{"formula": "Ti2CN", "sg": "P4/mmm", "xc": "r²SCAN", "pressure coefficient dω/dp of the highest optical phonon [cm-1/GPa]": 2.8, "Gruneisen parameter of the highest phonon mode": 1.30, "minimum Grüneisen coefficient of vibrational modes with wavenumbers of at least 50 cm-1": 1.3, "bulk modulus [GPa]": 281}
{"formula": "BaZrN2", "sg": "P4/nmm", "xc": "r²SCAN", "pressure coefficient dω/dp of the highest optical phonon [cm-1/GPa]": 5.2, "Gruneisen parameter of the highest phonon mode": 0.78, "minimum Grüneisen coefficient of vibrational modes with wavenumbers of at least 50 cm-1": -0.02, "bulk modulus [GPa]": 106}
{"formula": "Ag3BiSe4", "sg": "C2/m", "xc": "r²SCAN", "pressure coefficient dω/dp of the highest optical phonon [cm-1/GPa]": -0.5, "Gruneisen parameter of the highest phonon mode": -0.12, "minimum Grüneisen coefficient of vibrational modes with wavenumbers of at least 50 cm-1": -1.4, "bulk modulus [GPa]": 50}
{"formula": "Hf2ON2", "sg": "I4/mmm", "xc": "r²SCAN", "pressure coefficient dω/dp of the highest optical phonon [cm-1/GPa]": 8.2, "Gruneisen parameter of the highest phonon mode": 1.72, "minimum Grüneisen coefficient of vibrational modes with wavenumbers of at least 50 cm-1": -3.67, "bulk modulus [GPa]": 167}
{"formula": "NdMgSi2", "sg": "I41/amd", "xc": "r²SCAN", "pressure coefficient dω/dp of the highest optical phonon [cm-1/GPa]": 6.6, "Gruneisen parameter of the highest phonon mode": 1.08, "minimum Grüneisen coefficient of vibrational modes with wavenumbers of at least 50 cm-1": 1.07, "bulk modulus [GPa]": 78}
{"formula": "CuGePS", "sg": "R3m", "xc": "r²SCAN", "pressure coefficient dω/dp of the highest optical phonon [cm-1/GPa]": 5.1, "Gruneisen parameter of the highest phonon mode": 1.08, "minimum Grüneisen coefficient of vibrational modes with wavenumbers of at least 50 cm-1": -0.8, "bulk modulus [GPa]": 86}
{"formula": "2H β-GaSe", "xc": "r2SCAN+rVV10", "pressure coefficient dω/dp of the highest optical phonon [cm-1/GPa]": 4.7, "Gruneisen parameter of the highest phonon mode": 0.41, "minimum Grüneisen coefficient of vibrational modes with wavenumbers of at least 50 cm-1": -0.2, "bulk modulus [GPa]": 27, "lab value": "GaSe (P-6m2): bulk modulus 34 GPa (give or take 2, by compression)"}
{"formula": "InAlO3", "sg": "R-3", "xc": "r²SCAN", "pressure coefficient dω/dp of the highest optical phonon [cm-1/GPa]": 4.7, "Gruneisen parameter of the highest phonon mode": 1.43, "minimum Grüneisen coefficient of vibrational modes with wavenumbers of at least 50 cm-1": 0.85, "bulk modulus [GPa]": 209}
{"formula": "SrCr2P2", "sg": "I4/mmm", "xc": "r²SCAN", "pressure coefficient dω/dp of the highest optical phonon [cm-1/GPa]": 5.3, "Gruneisen parameter of the highest phonon mode": 0.98, "minimum Grüneisen coefficient of vibrational modes with wavenumbers of at least 50 cm-1": 0.83, "bulk modulus [GPa]": 64}
{"formula": "L12 TiCo3", "sg": "Pm-3m", "xc": "r²SCAN", "pressure coefficient dω/dp of the highest optical phonon [cm-1/GPa]": 2.8, "Gruneisen parameter of the highest phonon mode": 1.84, "minimum Grüneisen coefficient of vibrational modes with wavenumbers of at least 50 cm-1": 1.4, "bulk modulus [GPa]": 200}
{"formula": "BaMnGe", "sg": "P4/nmm", "xc": "r²SCAN", "pressure coefficient dω/dp of the highest optical phonon [cm-1/GPa]": 2.5, "Gruneisen parameter of the highest phonon mode": 0.35, "minimum Grüneisen coefficient of vibrational modes with wavenumbers of at least 50 cm-1": 0.35, "bulk modulus [GPa]": 28}
{"formula": "orthorhombic Bi2Se3", "sg": "Pnma", "xc": "r2SCAN+rVV10", "pressure coefficient dω/dp of the highest optical phonon [cm-1/GPa]": 0.0, "Gruneisen parameter of the highest phonon mode": 0.00, "minimum Grüneisen coefficient of vibrational modes with wavenumbers of at least 50 cm-1": -0.9, "bulk modulus [GPa]": 28, "lab value": "Bi2Se3 (rhombohedral tetradymite, R-3m): bulk modulus 53 GPa (300 K, high-pressure powder XRD)"}
{"formula": "Ti3Ni20B6", "sg": "Fm-3m", "xc": "r²SCAN", "pressure coefficient dω/dp of the highest optical phonon [cm-1/GPa]": 4.1, "Gruneisen parameter of the highest phonon mode": 1.76, "minimum Grüneisen coefficient of vibrational modes with wavenumbers of at least 50 cm-1": 1.4, "bulk modulus [GPa]": 246}
{"formula": "MoPt2", "sg": "Immm", "xc": "r²SCAN", "pressure coefficient dω/dp of the highest optical phonon [cm-1/GPa]": 1.3, "Gruneisen parameter of the highest phonon mode": 2.16, "minimum Grüneisen coefficient of vibrational modes with wavenumbers of at least 50 cm-1": 2.16, "bulk modulus [GPa]": 294}
{"formula": "AgTiF6", "sg": "P-1", "xc": "r²SCAN", "pressure coefficient dω/dp of the highest optical phonon [cm-1/GPa]": 0.8, "Gruneisen parameter of the highest phonon mode": 0.02, "minimum Grüneisen coefficient of vibrational modes with wavenumbers of at least 50 cm-1": -0.8, "bulk modulus [GPa]": 18}
{"formula": "BaPt4Ge12", "sg": "Im-3", "xc": "r²SCAN", "pressure coefficient dω/dp of the highest optical phonon [cm-1/GPa]": 3.6, "Gruneisen parameter of the highest phonon mode": 1.73, "minimum Grüneisen coefficient of vibrational modes with wavenumbers of at least 50 cm-1": 0.0, "bulk modulus [GPa]": 109}